With HSE06 hybrid DFT, we obtain for tetragonal WO$_3$ (P$\bar{4}$2$_1$m, No. 113) (-1.6% uniaxial strain along [001]) a cell volume per atom of 13.8 Å3/atom. Experimentally, unstrained WO3 (P21/c) has a volume of 13.22 Å³/atom (diffraction).
Calculations on cubic Cs$_2$InSbI$_6$ (Fm$\bar{3}$m, No. 225) with HLE17 yield a computed E$_g$ of 0.46 eV.
With AM05, we obtain for rhombohedral Sc$_4$AgZn$_2$In (R$\bar{3}$m, No. 166) (remark: doubtful: it includes the strain energy of another functional's geometry) an E$_{form}$ of -0.36 eV atom⁻¹.
With rVV10, we obtain for triclinic C$_{10}$H$_{10}$Br$_2$CdN$_6$O$_2$ (P$\bar{1}$, No. 2) (on the lattice of C10H10Cl2CdN6O2) (remark: doubtful) an effective mass of electrons of 3.49 m₀.
With r2SCAN meta-GGA, we obtain for hexagonal InAl$_{11}$O$_{17}$ (P6$_3$/mmc, No. 194) (+2% biaxial strain in the (10-10) plane, other dimensions held) a computed E$_g$ of 4.06 eV.
Calculations on TiCr2Pd9 (P4/mmm) with MACE-MPA-0 (machine-learned potential) yield an E$_{form}$ of -0.28 eV atom⁻¹.
With rev-vdW-DF2, we obtain for trigonal HfZr$_3$STe$_7$ (P3m1, No. 156) (+1.6% biaxial strain in the (0001) plane) a mean density of states in a window of roughly ±0.4 eV centred on E$_F$ of 0.345 states/eV per atom, a strain energy E$_s$ of 3.401 meV atom⁻¹ and an average in-plane stress (tensile positive) of 1.267 GPa.
Calculations on monoclinic Nb$_2$MnTe$_4$ (C2/m, No. 12) (spins parallel) with DFT (PBEsol) yield a cell volume per atom of 23.1 Å3/atom.
With BEEF-vdW, we obtain for SrZrP2O8 (P-3m1) a cell volume per atom of 14.6 Å3/atom.
With PET-OMat-S (machine-learned potential), we obtain for rhombohedral SrPdBr$_6$ (R$\bar{3}$, No. 148) a VRH shear modulus G of 6.04 GPa, a Young's modulus E in the Hill approximation of 16.31 GPa, a C11 of 24.86 GPa, a C12 of 10.79 GPa, a C13 of 15.22 GPa and a C33 of 35.72 GPa.
Calculations on orthorhombic AlMo$_5$ (Cmmm, No. 65) (-1.5% biaxial strain in the (010) plane) with PET-OMat-S (machine-learned potential) yield a cell volume per atom of 15.4 Å3/atom.
With HSE06 hybrid DFT, we obtain for monoclinic Pt$_2$TaS$_6$ (C2/m, No. 12) (on the lattice of Zr2TaS6) a computed E$_g$ of 0.00 eV.
Calculations on tetragonal SnZnO$_2$ (P4mm, No. 99) with DFT-LDA (remark: doubtful: it includes the strain energy of another functional's geometry) yield an E$_{form}$ of -1.38 eV atom⁻¹.
Calculations on monoclinic Ag$_2$SiS$_3$ (P2$_1$/c, No. 14) (+3% uniaxial strain along [010], other dimensions held) with GW (G₀W₀@r²SCAN) yield a computed E$_g$ of 2.48 eV.
With GFN1-xTB (tight binding), we obtain for W3NbSe8 (P-6m2) a mean density of states in a window of roughly ±0.4 eV centred on E$_F$ of 0.323 states/eV per atom.
Calculations on Co7Pd2 (P-62m) with PET-OMat-S (machine-learned potential) yield a cell volume per atom of 12.1 Å3/atom.
Calculations on rhombohedral Cu$_2$Zn$_3$Ga$_3$ (R32, No. 155) (on the lattice of Ag2Zn3Ga3) with HSE06 hybrid DFT yield a computed E$_g$ of 0.00 eV.
With HSE03, we obtain for WN2 (R-3m) a Θ$_D$ (elastic) of 376.4 K.
Calculations on trigonal Ta$_2$Sn$_2$S$_7$Se (P3m1, No. 156) with HSE06+D3(BJ) yield a computed E$_g$ of 0.00 eV.
With MS0, we obtain for Ta2Mo5 (R-3m) an E$_{form}$ of -0.15 eV atom⁻¹.
With r²SCAN+rVV10, we obtain for rhombohedral TiSn$_2$Se$_6$ (R$\bar{3}$, No. 148) (on the lattice of TiSn2S6) a mean density of states in a window of roughly ±0.2 eV centred on E$_F$ of 0.199 states/eV per atom.
With r2SCAN meta-GGA, we obtain for monoclinic InB$_3$NP$_3$ (Pm, No. 6) (at 9 GPa) a cell volume per atom of 12.4 Å3/atom.
Calculations on monoclinic La$_7$YO$_{12}$ (Pm, No. 6) (-0.8% biaxial strain in the (001) plane) with r2SCAN meta-GGA yield a cell volume per atom of 15.3 Å3/atom.
Calculations on tetragonal AgYF$_4$ (P4/mmm, No. 123) with vdW-DF-C09 (remark: doubtful) yield a hole effective mass (harmonic mean over directions) of 6.789 m₀.